DFT results

## tetragonal MgS2SeZn2 (I-4m2)
PET-OMAD-S+D3(BJ) (machine-learned potential) results
V/N: 21 Å^3/atom

## tetragonal CaPd2Sn (P4/mmm)
PET-OMat-S (machine-learned potential) results
formation enthalpy: -0.7 eV/atom

## Sr2ZnO3 (Immm)
M06-HF results
theoretical smallest direct gap: 8.715 eV

## tetragonal LaMg6Sc (P4/mmm)
hybrid DFT (HSE06) results
average DOS within approximately ±0.2 eV of the Fermi level: 0.434 states/eV per atom

## orthorhombic BaISe (Immm)
GLLB-SC results
theoretical smallest direct gap: 3.866 eV

## tetragonal AgNO4Zn (I-4)
hybrid DFT (HSE06) results
effective mass of electrons: 0.43 m₀

## tetragonal CaGa2NiRu (I-4m2)
DFT (PBEsol) results
V/N: 17 Å^3/atom

## triclinic CaF10HgIn2 (P-1)
SevenNet-0 (machine-learned potential) results
V/N: 17 Å^3/atom

## cubic Co2SnZn (Fm-3m), ε_biax = +1.6% in the (110) plane
hybrid DFT (HSE06) results
remark: doubtful
strain energy: 3.574 meV/atom
mean in-plane stress σ∥ (positive = tensile): 2.120 GPa

## rhombohedral Al6InSb7 (R3m)
DFT (r2SCAN) results
formation enthalpy: -0.3 eV/atom

## Ir3PtAl4 (Pmmm)
PET-OMat-S (machine-learned potential) results
lowest q = 0 optical phonon frequency ν_opt (minus sign if imaginary): 81.74 1/cm

## monoclinic scandium(III) telluride (Sc2Te3) (C2/c), external pressure of 4 GPa
hybrid DFT (HSE06) results
remark: doubtful
theoretical VBM–CBM gap: 0.3 eV

## orthorhombic Br3Cs2HgI (Immm)
DFT (PBEsol) results
formation enthalpy: -1.3 eV/atom

## cubic lithium zinc phosphide (LiZnP) (F-43m), ε_biax = -2% in the (111) plane
DFT (PBEsol) results
V/N: 15 Å^3/atom
experiment: unstrained LiZnP (F-43m): volume 16.08 Å³/atom (diffraction)

## tetragonal AlInSn2 (P4/mmm)
DFT (PBEsol) results
lowest q = 0 optical phonon frequency ν_opt (minus sign if imaginary): 44.48 1/cm

## monoclinic O6SbScSr2 (C2/m)
DFT (PBEsol) results
Hill shear modulus: 74.60 GPa
Hill-averaged Young's modulus: 192.9 GPa
Hill-averaged Poisson ratio: 0.293
vL (polycrystal): 6.749 km s⁻¹
transverse wave speed cT in a polycrystalline solid: 3.651 km s⁻¹

## monoclinic CN3Nb2Ti2 (P2/m), keeping the Nb2Mo2CN3 lattice
hybrid DFT (HSE06) results
theoretical VBM–CBM gap: 0.0 eV

## orthorhombic Ir2MgTa (Pmmm)
PET-MAD-S 1.6 (machine-learned potential) results
bulk modulus: 158 GPa

## tetragonal Ca3PbS4 (P4/mmm), external pressure of 6 GPa
DFT (LDA) results
theoretical smallest direct gap: 0.852 eV

## Ru2GeO (R3m)
hybrid DFT (HSE06) results
remark: without LO-TO splitting
highest Γ-point phonon frequency: 632 1/cm

## fluorite-type Ga2Pt, +1% axial strain in the [001] direction
DFT (r2SCAN) results
density: 10.63 g/cm^3
mean nearest-neighbour distance: 2.570 Å
minimum first-shell distance around Pt: 2.570 Å
maximum first-shell bond length around platinum: 2.570 Å
mean ε_trans: -0.453 %

## wurtz-stannite AgCd2GaSe4 (Pmn2_1)
MACE-MPA-0 (machine-learned potential) results
formation enthalpy: -0.6 eV/atom

## BaFeAsO6 (P312)
DFT (PBEsol) results
remark: not the ground state
formation enthalpy: -1.8 eV/atom

## monoclinic GeTe8Ti3 (P2)
r2SCAN+SOC results
remark: doubtful: it includes the strain energy of another functional's geometry
formation energy referenced to the Pbcn phases of GeTe2 and TiTe2: 21.07 meV/atom

## rhombohedral As2Ga4InP3 (R3m)
DFT (LDA) results
V/N: 22 Å^3/atom

## FeRuRhGe (F-43m)
HSE12 results
remark: without LO-TO splitting
highest Γ-point phonon frequency: 245 1/cm

## hexagonal molybdenum diphosphide (MoP2) (P-6m2)
HSE12s results
V/N: 16 Å^3/atom

## hexagonal C2GaGeV4 (P-6m2)
HSE12 results
lowest q = 0 optical phonon frequency ν_opt (minus sign if imaginary): 113.4 1/cm

## trigonal C5Ge3Ti2 (P3m1), keeping the Ti2Si3C5 lattice
DFT (r2SCAN) results
mean nearest-neighbour distance: 1.938 Å
average Ge-site bond length (4 nearest neighbors): 1.938 Å

## triclinic BeHgMg2S5TeZn2 (P1)
DFT (PBEsol) results
bulk modulus: 64 GPa

## tetragonal Al2Ca6Cd3Mg (I4mm)
r2SCAN+SOC results
average DOS within approximately ±0.4 eV of the Fermi level: 0.558 states/eV per atom
formation energy referenced to the P4/mmm phases of Ca3Mg2Al and Ca3Cd2Al: 1.379 meV/atom

## rhombohedral BiI6InRb2 (R-3)
DFT (PBEsol) results
remark: doubtful
mean high-frequency relative permittivity: 7.266
polarization-averaged long-wavelength refractive index: 2.696